Simulation summary

crystal	symmetry	system	functional	remark	result	lab value
Sr₂PdO₄	Cmmm	-	DFT (PBEsol)	doubtful	static dielectric constant 11.8	-
Ba2Au3Ge	Pmm2	-	DFT (PBEsol)	-	volume 27.0 Å³/atom	-
In₅GaAs₂P₄	C2	-	r2SCAN meta-GGA	-	volume 25.6 Å³/atom	-
PbRuTeO₆	P312	-	HISS	-	calculated band gap 2.90 eV	-
Hf₂Zr₄Ni₅Ru	I4mm	-	r2SCAN meta-GGA	-	density of states within about 0.4 eV of the Fermi level 0.937 states/eV per atom; highest zone-centre vibration of the computed cell 215.6 cm⁻¹	-
Sr₃TiAl₂O₉	P3̄m1	-	rSCAN	-	density of states within about 0.4 eV of the Fermi level 0.539 states/eV per atom	-
InAl₂PAs₂	I4̄m2	uniaxial strain ε = -2% along [110]	DFT (PBEsol)	-	volume 23.5 Å³/atom	-
YZrZn2	Amm2	-	r2SCAN meta-GGA	-	formation energy -0.25 eV/atom	-
Zr₇NbPd₂	Amm2	-	DFT (PBEsol)	-	volume 19.8 Å³/atom	-
NiCo₅	P2/m	-	optB86b-vdW	-	density of states within about 0.2 eV of the Fermi level 1.141 states/eV per atom; spin polarisation near the Fermi level -73.45 %; largest spin moment on one atom 1.637 μB	-
Ru₂IrSi₃	P4/mmm	-	HSE06 hybrid DFT	-	density of states within about 0.2 eV of the Fermi level 0.310 states/eV per atom; elastic constant C11 243.5 GPa; elastic constant C12 436.5 GPa; elastic constant C13 184.6 GPa; elastic constant C33 470.5 GPa; elastic constant C44 101.0 GPa	-
NaBiSTe	R3m	-	PET-OMAD-S (machine-learned potential)	-	volume 27.6 Å³/atom	-
Sc2AsPSe6Te2	P1	-	DFT (PBEsol)	-	lowest optical phonon at the zone centre (negative if imaginary) 26.64 cm⁻¹	-
K2SrMgBi2	P-4m2	-	DFT (PBEsol)	without LO-TO splitting	highest zone-center phonon frequency 180 cm-1	-
BeHg₄Se₅	I4̄	+2% (001) biaxial strain	PET-OMAD-S (machine-learned potential)	-	lowest optical phonon at the zone centre (negative if imaginary) 23.45 cm⁻¹	-
VReS₃Te	P3m1	using the MoReS₃Te cell parameters	rMS-RPBEl	-	density of states within about 0.2 eV of the Fermi level 0.619 states/eV per atom; spin polarisation near the Fermi level -26.83 %; largest spin moment on one atom 0.843 μB	-
Ca₂CrN₂	C2/m	-	r2SCAN meta-GGA	-	density 3.440 g/cm³; mean distance to the nearest neighbour 2.033 Å; lattice constant a 10.86 Å; lattice constant b 4.995 Å; lattice constant c 6.546 Å; β of the conventional cell 119.4 °	-
Nb₂Mo₂VCr₃C₄	I4mm	-	HSE06 hybrid DFT	-	density of states within about 0.4 eV of the Fermi level 0.471 states/eV per atom; energy of mixing from NbMoCr2C2 and NbMoV2C2 in the P4mm structure -19.78 meV/atom	-
SrCdSn₂O₆	R3	-	MACE-MPA-0 (machine-learned potential)	-	bulk modulus 115 GPa	-
Pt₂AgGa	P4/mmm	-	PET-OMAD-S (machine-learned potential)	-	elastic constant C44 66.26 GPa; Poisson's ratio (Hill average) 0.354; longitudinal speed of sound in a polycrystal 4.039 km/s; transverse speed of sound in a polycrystal 1.919 km/s; elastic Debye temperature 260.1 K	-
chalcopyrite CuAlSe2	I-42d	-	HSE06 hybrid DFT	-	volume 21.9 Å³/atom	volume = 21.54 Å³/atom (diffraction)
MgAl₂GeN₄	I4̄2m	-	DFT (PBEsol)	-	static dielectric constant 8.7	-
Zn2Cu	P4/nmm	-	DFT-LDA	-	density of states within about 0.2 eV of the Fermi level 0.211 states/eV per atom	-
GaBiTeSe	Cm	-	HISS	-	volume 29.1 Å³/atom	-